Simulation summary

tetragonal CdZnSi2P4 (I-4), temperature: 300 by Boltzmann equation in PET-MAD, on a structure that the potential relaxed and DFT didn't -> fractional contribution of the wave-like channel to κph at room temperature from the BTE using a machine-learning potential (MLP) 0.78 %, four-phonon scattering fraction for heat-carrying phonons at room temperature (BTE, MLIP) 7.7 %, phonon mean free path at 50% cumulative lattice thermal conductivity at room temperature (BTE, machine-learning potential) 283.6 nm, lattice thermal conductivity κa at room temperature (Boltzmann transport, ML potential) 13.18 W m-1 K-1, MLIP-based phonon thermal conductivity in the b direction at room temperature from Boltzmann transport theory 13.18 W m-1 K-1, MLIP-based BTE lattice thermal conductivity along c at room temperature 12.07 W m-1 K-1
NaMoF4 (P21/c) by DFT-HSE06 -> calculated minimum direct band gap 3.91 eV
trigonal KNaZnIn2O5 (P3m1) by DFT-r2SCAN -> magnetic moment 0.00 Bohr magnetons per atom
cubic CsMgBi (P2_13) by DFT-r2SCAN -> heat of formation -0.48 eV atom⁻¹
monoclinic MnPtO4 (P2/c) by r²SCAN+U -> heat of formation -1.25 eV atom⁻¹
rhombohedral NH4CuSO3 (R-3) by r²SCAN+U -> heat of formation -0.86 eV atom⁻¹
bismutocolumbite (bismuth niobate) by DFT-HSE06 -> largest principal value of the lattice thermal conductivity tensor at room temperature (HSE06, phonon BTE) 3.32 W m-1 K-1
trigonal Fe2AlGe2 (P3m1) by r²SCAN+rVV10 -> volume per atom 14.2 Å^3/atom
cubic ZrOSe (P2_13) by DFT-r2SCAN -> bulk modulus B0 133 GPa
trigonal indium(III) iodide (P-3), temperature: 150 by DFT-r2SCAN -> lattice thermal conductivity κL in the c direction at 150 K from the phonon BTE with the r2SCAN functional 0.72 W m-1 K-1
monoclinic manganese(II) tungstate (P2/c) by r²SCAN+U -> theoretical density 7.22 g/cm³, formation energy ΔEcp relative to the most competing phases -96 meV/atom; vs experiment: density = 7.12 g/cm³ (huebnerite, natural mineral)
Cs2MgGeTe4 (C2/c) by DFT-HSE06 -> calculated Eg 1.30 eV
monoclinic GdCr2SbO6 (Pc) by DFT-r2SCAN -> volume per atom 11.4 Å^3/atom
BeCo2N2 (Pm) by DFT-r2SCAN -> theoretical density 5.75 g/cm³, formation energy ΔEcp relative to the most competing phases 376 meV/atom, atomization energy per atom 4.60 eV atom⁻¹
ZrTi2B6 (P6/mmm) by DFT-r2SCAN -> magnetic moment 0.00 Bohr magnetons per atom
orthorhombic Rb2ZrAs2 (Ibam) by r²SCAN+rVV10 -> heat of formation -0.85 eV atom⁻¹
rhombohedral V2CO (R-3m) by r²SCAN, harmonic -> lowest optical phonon frequency ω_opt(Γ) in r2SCAN (< 0 if imaginary) 237 cm-1, maximum Γ-point phonon frequency ω_max (r²SCAN, no non-analytic term correction) 753 cm-1, lowest r2SCAN vibrational frequency among modes that double the unit cell (negative for an imaginary mode) 105 cm-1, wavenumber of the largest imaginary mode at the r²SCAN level (written as negative, 0 if absent) -109 cm-1, phonon cutoff frequency from r2SCAN 760 cm-1
orthorhombic ZnTcO3 (Pca2_1), temperature: 300 by DFT-r2SCAN -> 4-phonon to total scattering rate ratio for heat-carrying modes (phonon BTE, r2SCAN, 300 K) 15.8 %, phonon mean free path at 50% cumulative lattice thermal conductivity at room temperature (BTE, r2SCAN) 34.7 nm
Ca3Pr3Th2Zn4 (P4/mmm) by DFT-r2SCAN -> heat of formation -0.14 eV atom⁻¹
(010)-oriented Ruddlesden–Popper bilayer strontium ruthenate surface (Ccce) by DFT-r2SCAN -> specific surface energy 0.70 J/m^2
CsRbPbSnBi2 (P212121), temperature: 300 by Boltzmann equation in r²SCAN -> average lattice thermal conductivity at room temperature (r2SCAN) 0.14 W m-1 K-1, minimum over directions of the lattice thermal conductivity κl at room temperature from r2SCAN Boltzmann transport 0.12 W m-1 K-1, ratio of largest to smallest principal lattice thermal conductivity at room temperature from the phonon Boltzmann equation at the r²SCAN level 1.32, mean relative spectral width of the phonon modes at room temperature from Boltzmann transport theory at the r²SCAN level 7.60 %, proportion of κL due to wave-like phonon tunnelling at room temperature (Boltzmann equation, r2SCAN) 34.00 %
monoclinic Tl4BaTe7 (C2) by DFT-HSE06 -> calculated minimum direct band gap 0.44 eV, calculated band gap in the presence of spin-orbit coupling 0.33 eV
orthorhombic Li2InI3 (Cmcm) by vdW-DF3-opt2 -> heat of formation -0.97 eV atom⁻¹
monoclinic LiMgCr(PO4)2 (Cm), temperature: 300 by r²SCAN+U (remark: without scattering by spins) -> lattice thermal conductivity along the most conductive direction at room temperature (BTE, r2SCAN+U) 11.33 W m-1 K-1, directionally averaged isotopically pure lattice thermal conductivity κ_lat at room temperature from the Boltzmann transport equation with r²SCAN+U 9.52 W m-1 K-1, r2SCAN+U phonon thermal conductivity in the a direction at room temperature from Boltzmann transport theory 10.53 W m-1 K-1, lattice contribution to the thermal conductivity along b at room temperature (Peierls–Boltzmann equation, r2SCAN with a Hubbard U correction) 11.33 W m-1 K-1, κL along c at room temperature (r2SCAN+U, phonon BTE) 6.51 W m-1 K-1
tetragonal CuAlSi2P4 (I-4) by DFT-HSE06 -> calculated minimum direct band gap 1.66 eV, theoretical density 3.03 g/cm³
orthorhombic Cs2AgF4 (Cmce) by DFT-r2SCAN (remark: the magnetic order is undecided) -> site magnetic moment (max.) 0.56 Bohr magnetons, magnetisation μ0M 0.08 T, magnetic energy difference ΔE = E_other − EFM (lowest-energy other order) 0.0 meV per magnetic atom; vs experiment: saturation moment per atom = 0.1143 μB (K2NiF4-type layered perovskite, powder, 5 K, field-magnetization scan)
orthorhombic Cd17Ge2Te17 (Pmm2) by DFT-HSE06 -> calculated Eg 0.95 eV
orthorhombic Zr2MnNi3Sb3 (Imm2) by DFT-r2SCAN -> volume per atom 18.6 Å^3/atom
cubic double perovskite strontium aluminum tantalate, temperature: 300 by DFT-r2SCAN -> highest principal lattice thermal conductivity (LTC) at room temperature from an r2SCAN phonon BTE calculation 9.27 W m-1 K-1, isotopically pure average lattice thermal conductivity at room temperature (r2SCAN, BTE) 9.29 W m-1 K-1, 4-phonon to total scattering rate ratio for heat-carrying modes (phonon BTE, r2SCAN, 300 K) 16.6 %, phonon mean free path at 50% cumulative lattice thermal conductivity at room temperature (BTE, r2SCAN) 7.2 nm, lattice contribution to the thermal conductivity along a at room temperature (Boltzmann transport, r2SCAN functional) 9.27 W m-1 K-1, component of the lattice thermal conductivity tensor along b at room temperature (DFT-r2SCAN, BTE) 9.27 W m-1 K-1
tetragonal Fe2Co3Al (I4/mmm) by DFT-r2SCAN -> magnetic moment 1.67 Bohr magnetons per atom
cubic LiAlSi (F-43m) by DFT-r2SCAN -> heat of formation -0.25 eV atom⁻¹
BaY4Ge3Si2O17 (P21/m) by DFT-HSE06 -> calculated minimum direct band gap 5.97 eV, theoretical density 4.56 g/cm³, formation energy ΔEcp relative to the most competing phases 10 meV/atom